CsCrTe2 (R3m), at 1.5 GPa / LDA / largest spin moment on one atom: 2.768 μB / magnetocrystalline anisotropy (positive for an easy axis): 0.065 meV/atom / magnetocrystalline anisotropy per volume (positive for an easy axis): 0.362 MJ/m³ / orbital moment of the most magnetic element: 0.051 μB
GaMnNb (P6$_3$/mmc) / MACE-MPA-0 (machine-learned potential) / lowest optical phonon at the zone centre (negative if imaginary): -41.32 cm⁻¹
CH$_3$F (P2$_1$/c) / rVV10 / lattice constant a: 3.858 Å / lattice constant b: 7.441 Å / lattice constant c: 6.656 Å / density: 1.288 g/cm³ / mean distance to the nearest neighbour: 1.162 Å / β of the conventional cell: 113.2 °
Fe$_3$WSi$_2$ (P4/mmm) / SCAN+rVV10 / density of states within about 0.2 eV of the Fermi level: 0.365 states/eV per atom
Ni$_2$MnNb (I4/mmm), using the MoMnNi$_2$ cell parameters / r2SCAN+rVV10 / density of states within about 0.2 eV of the Fermi level: 0.575 states/eV per atom / mean Fermi velocity: 4.298 10⁵ m/s / spin polarisation near the Fermi level: -48.47 % / largest spin moment on one atom: 2.777 μB
Ni$_2$Pd$_3$La (P6/mmm) / HSE06 (remark: doubtful: it includes the strain energy of another functional's geometry) / formation energy: -0.47 eV per atom
Al$_2$NiIr$_2$MnTi$_2$ (P$\bar{4}$m2) / PBEsol / density of states within about 0.2 eV of the Fermi level: 0.430 states/eV per atom / shear modulus (Hill average): 98.60 GPa / Young's modulus (Hill average): 257.5 GPa / elastic constant C11: 370.5 GPa / elastic constant C12: 115.2 GPa / elastic constant C13: 179.1 GPa
Sn$_3$MgO$_4$ (P4mm) / revTPSS (remark: doubtful: it includes the strain energy of another functional's geometry) / formation energy: -1.62 eV per atom
NaP3O8 (C2/m) / r2SCAN / density: 3.094 g/cm³ / mean distance to the nearest neighbour: 1.607 Å / lattice constant a: 7.518 Å / lattice constant b: 4.862 Å / lattice constant c: 7.170 Å / β of the conventional cell: 92.57 °
InMg$_3$Zn$_4$La$_4$ (Pm), using the La$_4$Zn$_4$Al$_3$In cell parameters / PBEsol / density of states within about 0.4 eV of the Fermi level: 0.800 states/eV per atom
ordered Sn$_{0.5}$Ge$_{0.5}$Se (Pm), ε_[010] = +0.75%, uniaxial / r2SCAN+rVV10 / volume: 25.5 Å³ per atom
CoV$_2$Ti (Immm) / MACE-MPA-0 (machine-learned potential) / volume: 13.3 Å³ per atom
PtCo$_3$Mn$_4$ (P4/mmm) / PET-OMat-S (machine-learned potential) (remark: without LO-TO splitting) / highest zone-center phonon: 295 cm⁻¹
cyclododecasulfur (sulfur), (001) plane strained biaxially by +3% / r2SCAN+D3(BJ) / volume: 26.8 Å³ per atom; vs expt.: unstrained S (Pnnm): volume 26.05 Å³/atom (diffraction)
MoCrN$_2$ (P4/mmm), under an applied pressure of 6 GPa / HSE06 (remark: doubtful) / calculated band gap: 0.00 eV
RuCo$_3$Eu$_2$Si$_4$ (C222), uniaxial [010] strain of +3%, laterally clamped / r2SCAN / density of states within about 0.2 eV of the Fermi level: 0.838 states/eV per atom / spin polarisation near the Fermi level: 57.98 % / largest spin moment on one atom: 6.734 μB
MnAg3 (Pm-3m) / PBEsol+DMFT (remark: not the ground state) / calculated band gap: 0.00 eV
MnCo4Pt (P2/m), +4.5% uniaxial strain along [100] / PBEsol / longest distance from Co to its first shell of neighbours: 2.630 Å / mean transverse strain: -1.117 %
VZrHf$_2$Se$_8$ (C2/m) / BEEF-vdW (remark: doubtful: it includes the strain energy of another functional's geometry) / formation energy: -1.11 eV per atom
VNb$_3$N$_5$ (Cm) / MACE-MPA-0 (machine-learned potential) / formation energy: -0.94 eV per atom
VTaP$_2$O$_{10}$ (P4mm), under an applied pressure of 6 GPa / HSE06 / lattice constant a: 6.227 Å / lattice constant c: 3.997 Å / density: 4.863 g/cm³ / mean distance to the nearest neighbour: 1.562 Å / shortest distance from O to its first shell of neighbours: 1.507 Å / longest distance from O to its first shell of neighbours: 1.799 Å
ordered PbS$_{0.2}$Te$_{0.8}$ (R$\bar{3}$m), (11$\bar{2}$0) plane strained biaxially by +1.5% / GFN1-xTB (tight binding) / energy relative to the unstrained cell: 7.079 meV/atom / mean in-plane stress, positive in tension: 2.572 GPa
NiBa$_2$Si$_3$ (P$\bar{6}$2m) / PET-OMat-S (machine-learned potential) / formation energy: -0.46 eV per atom
Li$_4$CaAs$_2$ (R$\bar{3}$m) / DD-RSH-CAM / calculated band gap: 1.63 eV